post-perovskite MgNaF3, relaxed from Cmc2_1; GGA-PBEsol; shear modulus (Hill average): 33.31 GPa; Young's modulus (Hill average): 85.29 GPa; energy relative to the Pnma structure: 28.61 meV/atom; Poisson's ratio (Hill average): 0.280; longitudinal speed of sound in a polycrystal: 5.917 km/s; vs experiment: MgNaF3 (Pnma): shear modulus 46.7 GPa (single crystal, Brillouin spectroscopy)
rhombohedral GeSiC2 [R3m]; r²SCAN (remark: without LO-TO splitting); top optical phonon: 902 cm-1
LaYCu2Sb4 [P4mm], +2.4% biaxial strain in the (110) plane, other dimensions held; GGA-PBEsol; density of states within about 0.2 eV of the Fermi level: 0.318 states/eV per atom; mean in-plane stress, positive in tension: 3.843 GPa
K2AgTaS4 [Fddd]; HSE06@PBE; calculated band gap: 3.63 eV
hexagonal MoN [P6_3mc]; SevenNet-l3i5 (machine-learned potential); elastic constant C44: 24.66 GPa; Poisson's ratio (Hill average): 0.413; longitudinal speed of sound in a polycrystal: 6.431 km/s; transverse speed of sound in a polycrystal: 2.469 km/s; elastic Debye temperature: 363.7 K
rhombohedral Cr3VO6 [R3]; r²SCAN; net moment: 0.10 μB/atom
hexagonal BiSnAu2 [P-6m2]; GGA-PBE (remark: doubtful); mean Fermi velocity: 8.272 10⁵ m/s
ε-FeSi [P213]; LAK; calculated smallest direct gap: 0.576 eV; vs experiment: smallest direct gap 0.08 eV (single crystal, 4.2 K, infrared reflectivity and THz spectroscopy)
WVO4 [P21/c], spins ferromagnetic; r²SCAN; net moment: 0.48 μB/atom
trigonal VLi2F6 [P-3m1]; GGA-PBE (remark: doubtful: the average over energy may be far from the value at the Fermi level itself, and can even change the other way); density of states within about 0.2 eV of the Fermi level: 0.810 states/eV per atom
rhombohedral AlGa5N6 [R3]; r²SCAN; energy of formation: -0.85 eV/atom
cubic Hf4CuLiS8 [F-43m]; r²SCAN; density of states within about 0.4 eV of the Fermi level: 0.348 states/eV per atom